Within r²SCAN+U shifted to the HSE06 gap, Cr₂F₉KPb (Pnma, no. 62) is found to have a static index of refraction (electronic only) of 1.59, an electronic contribution to the dielectric constant of 2.52, an index of refraction at 589 nm of 1.60, a double refraction at long wavelengths of 0.016, a birefringence Δn at 589 nm of 0.017 and an Abbe number (ν_d) of 55.
Within r²SCAN, CuLaRh (Imma, no. 74) is found to have a Re(ε) at 633 nm of 3.1 and an ε_2 at 633 nm of 21.
Sc4MgIr2Ga (R-3m) was studied in r²SCAN, where its σ_abs/V for a small spherical nanoparticle in water at λ = 400–700 nm equals 15 μm²/μm³ and its σ_abs/V for a small spherical nanoparticle in water at λ = 700–1350 nm equals 6.9 μm²/μm³.
kappa-Hf₉Mo₄Ni was studied in r²SCAN, where its orbital-resolved DOS at E_F for Hf 5d (eV⁻¹ per Hf atom) equals 0.71, its orbital-resolved DOS at E_F for Mo 4d (eV⁻¹ per Mo atom) equals 0.77 and its orbital-resolved DOS at E_F for Ni 3d (eV⁻¹ per Ni atom) equals 0.30.
Within r²SCAN, Ga2Al3O8 (C2/m) is found to have a ρ × λ (worst axis) of 98.5 ×10⁻¹⁶ Ω m² and a spin polarization of the current of -100 %.
Within HSE06, S₅SiY₂ (P2₁/c, no. 14) is found to have a calculated minimum direct band gap of 3.46 eV and a calculated band gap with SOC of 3.32 eV.
Ac₂NdTe₆Tl₃ (C2/m, no. 12) was studied in HSE06 (remark: 4f levels left out), where its calculated minimum direct band gap equals 2.17 eV, its calculated band gap with SOC equals 1.34 eV and its calculated spin-orbit-corrected direct band-gap energy equals 1.94 eV.
Ca₂RhY (Amm2, no. 38) was studied in r²SCAN+rVV10, where its 4d-projected electron count per Y site in the occupied bands equals 2.1, its occupied Y 4d band center relative to the Fermi level equals -1.75 eV, its 4d-projected electron count per Rh site in the occupied bands equals 8.7 and its occupied Rh 4d band center relative to the Fermi level equals -2.18 eV.
Within HSE06, Na2AgInBr6 (R3) is found to have a calculated minimum direct band gap of 2.62 eV and a calculated band gap with SOC of 2.58 eV.
Sc₂Y₃Zn₃ (Immm, no. 71) was studied in r²SCAN, where its average Bader volume per Y atom equals 18.4 Å3, its average Bader volume per Sc atom equals 18.3 Å3 and its average Bader volume per Zn atom equals 29.5 Å3.
Within r²SCAN, SSc₂Se₂ (C2/m, no. 12) is found to have a conduction-band effective mass of 1.00 m_e.
orthorhombic GeS (Pnma) was studied in r²SCAN+rVV10 shifted to the HSE06 gap, where its static index of refraction (electronic only) equals 3.21, its electronic contribution to the dielectric constant equals 10.3, its index of refraction at 589 nm equals 3.74, its double refraction at long wavelengths equals 0.064, its birefringence Δn at 589 nm equals 0.202 and its photon energy at which the direct absorption coefficient reaches 1 μm⁻¹ equals 2.37 eV. Measurements on it find a refractive index of 3.48 (at 589 nm) and an electronic permittivity of 14.8 (along c).
Within r²SCAN, CoFeRh₂Ta₂Zn₂ (P4̄m2, no. 115) is found to have an average Bader volume per Ta atom of 13.4 Å3, an average Bader volume per Fe atom of 12.7 Å3, an average Bader volume per Co atom of 12.9 Å3, an average Bader volume per Rh atom of 17.7 Å3 and an average Bader volume per Zn atom of 11.5 Å3.
Within HSE06, Rb2KF6 (Pm) is found to have a calculated bandgap energy of 3.93 eV.
CoNiRh₂ (P4/mmm, no. 123) was studied in r²SCAN, where its Re(ε) at 633 nm equals -15 and its ε_2 at 633 nm equals 32.
O₄Sn₃Sr (P6̄2c, no. 190) was studied in r²SCAN + SOC, where its valence-band spin splitting Δ_v equals 0.00 meV and its conduction-band spin splitting equals 0.00 meV.
Within HSE06, BaF₉Pd₃ (C222₁, no. 20) is found to have a calculated minimum direct band gap of 1.13 eV.
CuIr₂La₂Si₃ (Amm2, no. 38) was studied in r²SCAN, where its stiffness coefficient c11 equals 254 GPa, its stiffness coefficient c12 equals 96.8 GPa, its stiffness coefficient c13 equals 71.5 GPa, its stiffness coefficient c22 equals 240 GPa, its stiffness coefficient c23 equals 80.2 GPa and its stiffness coefficient c33 equals 199 GPa.
O₆Sc₃Ti (P1̄, no. 2) was studied in r²SCAN+U, where its electron effective mass m_e* at 12° from a equals 2.1 m_e, its effective electron mass at 19° to the b* axis equals 4.1 m_e and its electron effective mass m_e* at 19° from c equals 12 m_e.
MgCo2Al (P4/mmm) was studied in r²SCAN, where its ρ × λ (worst axis) equals 19.5 ×10⁻¹⁶ Ω m².
Hf₂Li₂MnSe₆ (C2/m, no. 12) was studied in HSE06, where its calculated minimum direct band gap equals 1.80 eV and its calculated band gap with SOC equals 1.76 eV.
C₁₁H₁₈Cl₃N₂NbO₂ (P1̄, no. 2) was studied in r²SCAN+rVV10, where its nearest-neighbour H–C distance equals 1.08 Å, its N–N nearest-neighbor distance equals 1.31 Å, its nearest-neighbour N–C distance equals 1.40 Å, its nearest-neighbour C–O distance equals 1.44 Å, its nearest-neighbour N–Nb distance equals 1.78 Å and its nearest-neighbour Nb–Cl distance equals 2.39 Å.
Within r²SCAN+U, Fe₂MgO₄ (Cmcm, no. 63) is found to have a net magnetic moment μ of 0.00 Bohr magnetons per atom. Experimentally, Fe2MgO4 (spinel, Fd-3m) has a saturation moment per atom of 0.157 μB (extrapolated to 0 K).
Within r²SCAN, AuCu₂La₈ (C2/m, no. 12) is found to have an intensity reflection coefficient at 450 nm of 63 %, an intensity reflection coefficient at 550 nm of 69 %, an intensity reflection coefficient at 633 nm of 68 % and an intensity reflection coefficient at 650 nm of 68 %.
Ca3Pt7Si4 (C2/m) was studied in r²SCAN, where its absorptive part of the interband relative permittivity at 0.5 eV equals 69, its absorptive part of the interband relative permittivity at 0.75 eV equals 40, its absorptive part of the interband relative permittivity at 1 eV equals 29, its absorptive part of the interband relative permittivity at 1.25 eV equals 27, its absorptive part of the interband relative permittivity at 1.5 eV equals 24 and its absorptive part of the interband relative permittivity at 2 eV equals 16.
Within r²SCAN, AsGeV₆ (Pm3̄, no. 200) is found to have a modulus of elasticity in shear of 99.1 GPa, a Young's modulus (Y) of 256 GPa, a Poisson ratio (ν) of 0.29, a density of 7.15 g cm⁻³, a bulk modulus −V(∂P/∂V) of 204 GPa and an elastic anisotropy index Aᵁ of 0.20.
Within r²SCAN, AlMn₆V₅ (Immm, no. 71) is found to have an electronic density of states at the Fermi level N(E_F) of 0.45 per eV per atom.
Rb2LiGaSb2 (Ibam) was studied in r²SCAN+rVV10, where its Li quadrupolar coupling magnitude equals 0.082 MHz, its maximum lithium nuclear quadrupole resonance (NQR) frequency equals 0.046 MHz, its principal component of the electric field gradient at the gallium site equals 0.96 ×10²¹ V/m², its quadrupole asymmetry parameter for gallium equals 0.19, its Ga quadrupolar coupling magnitude equals 3.96 MHz and its maximum gallium nuclear quadrupole resonance (NQR) frequency equals 1.99 MHz.
Al₂Se₄Sn (I4/m, no. 87) was studied in r²SCAN+rVV10, where its principal component of the electric field gradient at the selenium site equals -5.32 ×10²¹ V/m² and its quadrupole asymmetry parameter for selenium equals 0.57.
Al₂NiZr (Pnma, no. 62) was studied in r²SCAN, where its atomic volume equals 15.7 Å³ per atom.
Tl3Pm2TmSe6 (C2/m) was studied in r²SCAN+rVV10, where its density of states effective mass for electrons equals 2.8 m_e, its conduction band effective density of states N_c at 300 K equals 1.2e+20 per cm³, its CB1–CB2 separation equals 0.18 eV, its effective mass of holes equals 0.28 m_e, its density of states effective mass of holes equals 0.30 m_e and its valence-band effective DOS at 300 K equals 4.1e+18 per cm³.
Te₃Y₅ (P6₃/mcm, no. 193) was studied in r²SCAN+rVV10 (remark: metallic, and in good metals electrons carry most of the heat), where its ratio of bulk to shear moduli (K/G) equals 2.23, its longitudinal elastic wave velocity (v_l) equals 4.16 km/s, its transverse sound velocity equals 2.21 km/s, its average acoustic velocity equals 2.47 km/s, its Debye temperature T_D equals 245 K and its minimum lattice thermal conductivity κ_min equals 0.53 W/m·K.